LiCdInO3 [C2/c] by r2SCAN (remark: without LO-TO splitting) → highest optical phonon frequency at Γ 538 cm-1
LaYO$_2$Te [No. 129], temperature: 300 by r2SCAN → proportion of heat-carrying phonon scattering due to four-phonon interactions in an r2SCAN BTE calculation at 300 K 10 %, r2SCAN BTE mean free path Λ$_{50}$ at 50% thermal conductivity accumulation at 300 K 7.9 nm
Rb$_7$Ag$_3$W$_2$O$_8$ [No. 8] by HSE06 → calculated smallest direct band-gap energy E$_g$,dir 1.30 eV
dizirconium silicide [No. 140] by r2SCAN+rVV10 → bandwidth of hyperbolic dispersion 0.00 eV, CIELAB chroma 4, lightness L* 76, CIELAB red–green component 4, b* color value (+ yellow, − blue) 0.00, minimum principal-axis plasma energy ħω_p,min 2.81 eV
CoAl$_2$ [No. 225] by anisotropic Eliashberg theory in PBEsol → superconducting critical temperature T$_c$ (anisotropic Migdal–Eliashberg) 0.2 K
YReB4 [Pbam] by time-dependent r2SCAN → main peak position of the TDDFT energy-loss function 21.8 eV
Ba$_2$BiBrCl$_6$ [No. 71] by r2SCAN, of the electrons alone → optical birefringence 0.081, refraction index 2.038
Ba$_4$Pt$_3$Si [No. 187] by r2SCAN → ρ 6.66 g/cm3, cohesive energy per atom 4.42 eV atom⁻¹, electronic density of states at the Fermi level N(E$_F$) 0.676 per eV per atom
ThPtAu [No. 139] by r2SCAN → heat of formation -1.0 eV atom⁻¹
Pt$_2$GaAl$_3$ [No. 115] by r2SCAN+rVV10 → ρ 8.77 g/cm3, E$_{hull}$ (compound itself excluded from the hull) 22 meV per atom, cohesive energy per atom 5.27 eV atom⁻¹, electronic density of states at the Fermi level N(E$_F$) 0.37 per eV per atom
ThTeO$_5$ [No. 15] by r2SCAN, averaged at 300 K → avg. m$_h$* 2.80 mₑ
strontium zinc tantalate [No. 164] by DD-r2SCANH with spin-orbit coupling → calculated band-gap energy 5.9 eV
rutile tantalum(IV) oxide by r2SCAN+rVV10 → calculated band-gap energy 0.0 eV; vs expt.: TaO2 (P42/mnm): band gap = 0.3 eV (film, spectroscopic ellipsometry)
dilithium metasilicate [No. 36] by r2SCAN+rVV10 → heat of formation -2.8 eV atom⁻¹; vs expt.: formation enthalpy = -1649.5 kJ/mol, or -2.8493 eV/atom (single crystal, 298.15 K)
TbScS$_2$ [No. 166] by r2SCAN → heat of formation -2.2 eV atom⁻¹
Li$_2$TlFeF$_6$ [No. 148] by r2SCAN+U → calculated smallest direct band-gap energy E$_g$,dir 3.44 eV